Computed values

- SrSeO4 in P21/c, on the r2SCAN structure: an optimally tuned hybrid with spin-orbit coupling computed least direct gap 7.64 eV
- rock-salt VN in Fm-3m: B3LYP volume 9.4 Å³ per atom [experiment: volume 8.77 Å³/atom (diffraction)]
- cubic SrN2O6 in Pa-3, #205: optB86b-vdW formation energy -1.25 eV per atom [experiment: formation enthalpy -233.8 kcal/mol, or -1.1265 eV/atom (298 K)]
- cubic La3S4 in I-43d, #220: r²SCANh elastic constant C33 106 GPa, elastic constant C44 26.7 GPa, elastic constant C66 26.7 GPa
- orthorhombic NiLiPO4 in Pnma, #62: vdW-DF3-opt2 (remark: without LO-TO splitting) highest zone-center phonon frequency 1076 cm⁻¹
- monoclinic Mo3K2O10 in C2/c, #15: r²SCAN+D4 computed least direct gap 3.73 eV
- orthorhombic NaNO2 in Imm2, #44: DFT-r2SCAN isotropic shear modulus 13.0 GPa, isotropic Young's modulus 34.1 GPa, isotropic Poisson's ratio 0.313, elastic constant C11 37.2 GPa, elastic constant C12 24.7 GPa, elastic constant C13 11.6 GPa
- chalcopyrite AgGaS2 in I-42d: DFT-r2SCAN cohesive energy 3.54 eV per atom
- B2 AuY in Pm-3m, #221: B3LYP volume 24.1 Å³ per atom [experiment: volume 22.54 Å³/atom (diffraction)]
- D03 GaFe3: DFT-HSE06 lattice constant a 5.912 Å [experiment: a = 5.812 Å]
- tetragonal Ni2TmB2C in I4/mmm, #139: LAK (remark: 4f moments left out) net magnetic moment 0.00 μB per atom
- cubic WAl6Ca4O16 in I-43m, #217: DFT-r2SCAN lattice constant a 9.362 Å [experiment: a = 9.29 Å (diffraction)]
- triclinic NbBr5 in P-1, #2: B3LYP (remark: it relaxed far from the starting structure) volume 121.7 Å³ per atom [experiment: volume 30.28 Å³/atom (215 K, diffraction)]
- chalcopyrite AlCuTe2, geometry optimized at the r²SCAN+rVV10 level: HISS computed band gap 2.56 eV [experiment: band gap 2.06 eV (chalcopyrite, 300 K)]
- monoclinic Pb2NbO8Se2Cl in P2_1, #4, using the r²SCAN-relaxed structure: HSE06 with spin-orbit coupling computed band gap 3.58 eV [experiment: Pb2NbO8Se2Cl (monoclinic): band gap 3.67 eV]
- galena (PbS): HSE06+D3 computed band gap 0.64 eV [experiment: band gap 0.41 eV (bulk)]